Mo3ReS7Te (space group P3m1), neutral S vacancy (site 6 of 7), 36-atom cell, from the pure elements
functional: rev-vdW-DF2
remark: doubtful: it includes the strain energy of another functional's geometry
defect formation enthalpy ΔH$_f$: 3.23 eV

intermetallic BaCa$_5$ (space group C2/m, no. 12)
functional: PBE+D4
computed band-gap energy: 0.00 eV

InAlN2 (space group Pmc21), (010) surface, 17.3 Å film
functional: RPBE
computed band-gap energy: 1.07 eV
experimental value: Al0.5In0.5N (alloy, wurtzite, P63mc): optical gap 2.56 eV (film, sputtered on sapphire, degenerate n-type 10^20-10^21 cm-3, Burstein-Moss shifted)

rhodium silicide (0 1 0) (space group P2$_1$/c, no. 14), 6.9 Å thick film
functional: GGA-PBEsol
work function φ: 4.61 eV

hexagonal-diamond germanium (0001) (space group P6$_3$/mmc, no. 194), 16.8 Å film with H-terminated surfaces
functional: HSE
E$_{vac}$ − E$_{CBM}$: 4.04 eV

SnGeSeTe (space group Pm, no. 6), free-standing 2D crystal, 2 layers thick
functional: HSE06@PBE
remark: doubtful
IP: 4.97 eV

Ga3AlAsP2Sb (space group Pmm2)
functional: GGA-PBEsol
K$_0$: 72 GPa

ScInGa$_2$Al$_4$P$_8$ (space group Pm, no. 6)
functional: rSCAN
remark: doubtful: it includes the strain energy of another functional's geometry
ΔE$_f$: -0.68 eV per atom

potassium metaantimonate (space group R$\bar{3}$, no. 148)
functional: RPBE
volume per atom: 16.9 A^3/atom
experimental value: volume 15.11 Å³/atom (diffraction)

titanium molybdenum telluride TiMoTe$_4$ (space group P$\bar{6}$m2, no. 187), substitutional vanadium impurity at the Mo site, 1/4 substitution
functional: rev-vdW-DF2
DOS within ~0.4 eV of E$_F$: 0.594 states/eV per atom

alumina (space group R$\bar{3}$, no. 148)
functional: HSE
computed width of the largest electronic gap close to E$_F$: 7.736 eV
computed gap between the highest occupied and lowest unoccupied levels: 7.736 eV
experimental value: Al2O3 (corundum (alpha), R-3c): optical gap 8.8 eV (300 K, optical spectroscopy)

Ca$_2$NI (11$\bar{2}$0) (space group R$\bar{3}$m, no. 166), 3.8 Å thick film
functional: GGA-PBEsol
E$_{vac}$ − E$_{CBM}$: 1.95 eV

wurtzite aluminum nitride (10$\bar{1}$0) (space group P6$_3$mc, no. 186), 10.8 Å thick film
functional: PET-OMat-S (machine-learned potential)
surface energy σ: 2.16 J/m^2

copper(II) selenide (space group Pmmn, no. 59), free-standing 2D crystal, 1-layer slab
functional: PBE+D3(BJ)
ΔE$_f$: 0.08 eV per atom

orthorhombic NiGe (space group Pnma), (010) surface, 3.5 Å film
functional: GGA-PBE
work function φ: 4.84 eV

Na2Se2S (space group Cmc21)
functional: GGA-PBEsol
ΔE$_f$: -0.64 eV per atom

Cd$_3$Zn$_2$S$_3$TeSe (space group P1, no. 1)
functional: GGA-PBE
average electron effective mass: 0.12 mₑ

WC-type NbN (space group P-6m2), (11-20) surface, 8.9 Å film
functional: GGA-PBE
mean NN distance: 2.155 Å
vertical distance between the film's topmost and bottommost nuclei: 7.201 Å
shortest nearest-neighbor distance: 2.055 Å

dihafnium silicide, (101) slab, thickness of about 10 Å, with substitution of the outermost Si by Ge
functional: GGA-PBE
work function φ: 3.15 eV

wurtzite aluminum phosphide (space group P6$_3$mc, no. 186), point defect Sn$_{Al}$, 12.5% Sn-doped
functional: GGA-PBEsol
cell parameter a: 3.923 Å
c: 6.351 Å
avg. dopant–NN distance (4 neighbors): 2.553 Å
relative change in volume per atom: 3.048 %

alpha-PbO2-type SnO2 (space group Pbcn), (100) surface, 4.8 Å film
functional: GGA-PBE
mean NN distance: 2.004 Å
vertical distance between the film's topmost and bottommost nuclei: 4.616 Å
shortest nearest-neighbor distance: 1.983 Å

bismuth-I (11$\bar{2}$0), 18.1 Å thick film
functional: GGA-PBEsol
surface energy σ: 0.52 J/m^2
experimental value: Bi (phase not stated): mean surface energy 0.55 J/m² (523 K)

SiGe (0 0 1) (space group Pmma, no. 51), 22.4 Å film with H-terminated surfaces
functional: vdW-DF2
computed direct gap E$_g$,dir: 0.931 eV

intermetallic MnFe (1 0 1) (space group P4/mmm, no. 123), 11.9 Å thick film
functional: LDA
remark: doubtful
DOS within ~0.2 eV of E$_F$: 1.315 states/eV per atom

intermetallic MnAu$_2$Al (1 1 0) (space group Fm$\bar{3}$m, no. 225), 6.8 Å thick film
functional: RPBE
work function φ: 4.37 eV

lithium hexafluoroaurate (space group R$\bar{3}$, no. 148), point defect Ni$_{Au}$, 1/4 substitution
functional: HSE
computed width of the largest electronic gap close to E$_F$: 1.483 eV
computed gap between the highest occupied and lowest unoccupied levels: 1.309 eV
total magnetization of the cell: 1 μB
largest atomic spin magnetic moment: 0.737 μB

gallium aluminum antimonide GaAl$_2$Sb$_3$ (space group P3m1, no. 156), (11$\bar{2}$0) face, 4.4 Å thick film
functional: HSE06@PBE
IP: 5.35 eV

GaBP$_2$ (space group P$\bar{4}$m2, no. 115)
functional: GGA-PBEsol
computed band-gap energy: 0.24 eV

Hf2Zr3N5 (space group C2/m), As substituting for N (next to 3 Hf and 3 Zr), 1 in 15
functional: r²SCAN
DOS within ~0.4 eV of E$_F$: 0.321 states/eV per atom

rhombohedral neodymium aluminate
functional: GGA-PBEsol
net magnetization: 0.60 Bohr magnetons per atom

tungsten molybdenum nitride WMoN$_2$ (space group P3m1, no. 156)
functional: PET-MAD-S 1.6 (machine-learned potential)
single-crystal elastic constant C44: 168.0 GPa

manganese magnesium carbide Mn$_3$MgC (space group Pm$\bar{3}$m, no. 221)
functional: PET-OMat-S (machine-learned potential)
volume per atom: 11.8 A^3/atom